Crystal; Symmetry; System; Method; Remark; Result; lab value
GeSn3; I-42d; -; PBEsol; -; average DOS within approximately ±0.2 eV of the Fermi level 0.056 states/eV per atom; -
tetragonal Cr3WSb8; P422; ε_biax = -1.2% in the (110) plane; LDA; -; "average DOS within approximately ±0.4 eV of the Fermi level 0.723 states/eV per atom; near-EF spin polarization 21.19 %; maximum local spin moment 2.780 μ_B"; -
gamma-InSe; R3m; -; TPSSh; -; theoretical energy gap 1.03 eV; band gap = 1.25 eV (γ, single crystal, 298 K, PL peak energy, exfoliated multilayer flake about 20 nm thick, photoluminescence)
ZnTlAlSe3Te; P1; -; PBEsol; without LO-TO splitting; highest-frequency Γ mode without LO–TO splitting 346 1/cm; -
rhombohedral Ti2W5; R-3m; -; r2SCAN; -; "lattice parameter a 4.480 angstrom; lattice constant c 19.13 angstrom; density ρ 15.20 g/cm3; mean distance to the closest neighbouring atom 2.688 angstrom"; -
Na3WO3F3; R3; -; AM05; -; CBM effective mass 2.44 m_0; -
Re9CN2; P-62m; -; PBEsol; -; "longitudinal sound velocity vl (polycrystalline) 6.143 km s⁻¹; isotropic aggregate VS 3.499 km s⁻¹; elastic Debye temperature θD 503.9 K"; -
tetragonal Li2HgBr4; I-42m; at a pressure of 0.5 GPa; r2SCAN; without LO-TO splitting; highest-frequency Γ mode without LO–TO splitting 330 1/cm; -
AlPS4; I-4; +1.5% biaxial strain in the (001) plane, other dimensions held; rSCAN; -; "energy difference ΔE with respect to the unstrained lattice 1.391 meV per atom; average in-plane normal stress (+ tensile, − compressive) 0.717 GPa"; -
monoclinic SiC; C2/m; -; LDA; without LO-TO splitting; highest-frequency Γ mode without LO–TO splitting 984 1/cm; SiC (3-layer polytype, F-43m): highest zone-centre phonon = 795 cm⁻¹ (Raman)
monoclinic Ca4Pd4MgZn; C2/m; -; r2SCAN; -; average volume per atom 21.9 Å³/atom; -
Ti5Cu; Cmmm; -; MACE-MPA-0 (machine-learned potential); doubtful: it relaxed to a cell whose proportions differ from the given one's by over 8%; bulk modulus B0 103 GPa; -